Simulation summary

| Crystal | Symmetry | Case | Method | Remark | Result | observed |
|---|---|---|---|---|---|---|
| Pt$_{2}$MnTi | P4/mmm | fixed ZrMnPt$_{2}$ cell | WC | - | density of electronic states g(E) within roughly 0.2 eV on either side of the Fermi level 0.695 states/eV per atom; mean Fermi velocity ⟨v$_{F}$⟩ 3.261 10⁵ m/s; spin polarization near the Fermi level -76.42 %; largest on-site spin moment 3.148 μB; magnetocrystalline anisotropy K per atom (K > 0 for an easy axis) 0.484 meV atom⁻¹; MAE density (easy axis if positive) 4.973 MJ/m³ | - |
| ReMo3S2Se4Te2 | P3m1 | - | r2SCAN+D3(BJ) | doubtful: it includes the strain energy of another functional's geometry | ΔH$_{f}$ -0.57 eV atom⁻¹ | - |
| Ni$_{3}$CoSi$_{8}$ | Cmmm | +0.75% isotropic strain within the (010) plane | SevenNet-l3i5 (machine-learned potential) | - | average volume per atom 13.2 Å^3/atom | - |
| Au$_{4}$AgBa$_{2}$Sb$_{3}$ | P-4m2 | uniaxial strain ∥ [110]: +1.5% | MVS | - | density of electronic states g(E) within roughly 0.2 eV on either side of the Fermi level 0.257 states/eV per atom | - |
| ZrHf$_{3}$O$_{8}$ | Amm2 | +3% biaxial (001) strain at constant perpendicular cell length | evGW0@r2SCAN | - | calculated minimum direct band gap 5.921 eV | - |
| ZnCaAsI | R-3m | shear strain of +1.8% between the [1-100] and [0001] directions | HSE06+D3(BJ) | - | calculated E$_{g}$ 1.54 eV | - |
| Pt$_{4}$RhCuTi$_{6}$ | Cmmm | - | HISS | doubtful: it includes the strain energy of another functional's geometry | energy relative to the I4/mmm ordering -13.65 meV atom⁻¹ | - |
| L21 InAg$_{2}$Gd | - | - | GGA-PBEsol | - | average volume per atom 20.7 Å^3/atom | volume = 21.12 Å³/atom (diffraction) |
| Ti3Ag3Ni2 | R-3m | - | SevenNet-l3i5 (machine-learned potential) | - | elastic constant C$_{44}$ 31.72 GPa; isotropic Poisson ratio (VRH) 0.377; longitudinal wave speed c$_{L}$ in a polycrystal 4.696 km s⁻¹; polycrystalline transverse sound velocity 2.084 km s⁻¹; Debye temperature from elastic constants 279.2 K | - |
| Mn2CrSnS6 | R3 | - | r²SCAN | doubtful: the average over energy may be far from the value at the Fermi level itself, and can even change the other way | density of electronic states g(E) within roughly 0.2 eV on either side of the Fermi level 0.300 states/eV per atom; spin polarization near the Fermi level 65.31 % | - |
| NiScO$_{3}$ | R3c | - | r²SCAN | - | average volume per atom 10.1 Å^3/atom | - |
| AuNaTe$_{2}$ | C2/m | +2% isotropic strain within the (001) plane | r²SCAN | - | length of lattice vector a 10.26 Å; unit-cell edge length b 4.171 Å; D$_{calc}$ 6.105 g/cm³; ⟨d$_{NN}$⟩ 2.846 Å; shortest Au–neighbor distance in the first coordination shell 2.703 Å; longest Au bond length in the first coordination shell 2.703 Å | - |
| NbTaCa$_{4}$O$_{9}$ | P3c1 | - | DD-r2SCANH | - | calculated E$_{g}$ 6.80 eV | - |
| Cu$_{5}$Ti | F-43m | uniaxial strain ∥ [110]: +1.5% | HISS | - | average volume per atom 12.8 Å^3/atom | - |
| ZnHg2S3 | Cc | - | SevenNet-0 (machine-learned potential) | - | G$_{Hill}$ 17.27 GPa; VRH-averaged elastic modulus E 46.74 GPa; isotropic Poisson ratio (VRH) 0.353; longitudinal wave speed c$_{L}$ in a polycrystal 3.470 km s⁻¹; polycrystalline transverse sound velocity 1.653 km s⁻¹; Debye temperature from elastic constants 190.2 K | - |
| ZnPtPdTe$_{6}$ | P312 | - | GGA-PBEsol | - | density of electronic states g(E) within roughly 0.2 eV on either side of the Fermi level 0.470 states/eV per atom | - |
| Cd$_{3}$S$_{2}$Se | C2/c | - | PET-OMAD-S (machine-learned potential) | - | G$_{Hill}$ 34.00 GPa; VRH-averaged elastic modulus E 88.13 GPa; isotropic Poisson ratio (VRH) 0.296; longitudinal wave speed c$_{L}$ in a polycrystal 4.264 km s⁻¹; polycrystalline transverse sound velocity 2.296 km s⁻¹; Debye temperature from elastic constants 278.3 K | - |
| Sn$_{4}$S$_{3}$Te | Amm2 | -0.8% isotropic strain within the (100) plane | GGA-PBEsol | - | strain energy 1.078 meV atom⁻¹; avg. in-plane stress (+ = tension) -0.758 GPa | - |
| Au2Al2SeS3 | C2 | on the lattice of Ag2Al2SeS3 | GGA-PBEsol | - | electron effective mass m* 0.32 m_0 | - |
| Nb2SSeTe2 | No. 156 | on the lattice of Mo2SSeTe2 | rVV10 | - | density of electronic states g(E) within roughly 0.4 eV on either side of the Fermi level 0.919 states/eV per atom | - |
| CoO | P4$_{2}$/mmc | - | MS0 | doubtful | magnetic moment per atom 0.50 μB per atom | - |
| MnPd2Ni | P4/mmm | - | PET-OMat-S (machine-learned potential) | not the ground state | elastic constant C$_{44}$ 85.90 GPa; isotropic Poisson ratio (VRH) 0.309; longitudinal wave speed c$_{L}$ in a polycrystal 4.239 km s⁻¹; polycrystalline transverse sound velocity 2.228 km s⁻¹; Debye temperature from elastic constants 307.3 K | - |
| PuAl3 | Pm-3m | - | mBEEF | - | average volume per atom 18.4 Å^3/atom | - |
| AlFe$_{3}$N$_{4}$ | R3m | - | LDA | doubtful | magnetic moment per atom 0.00 μB per atom | - |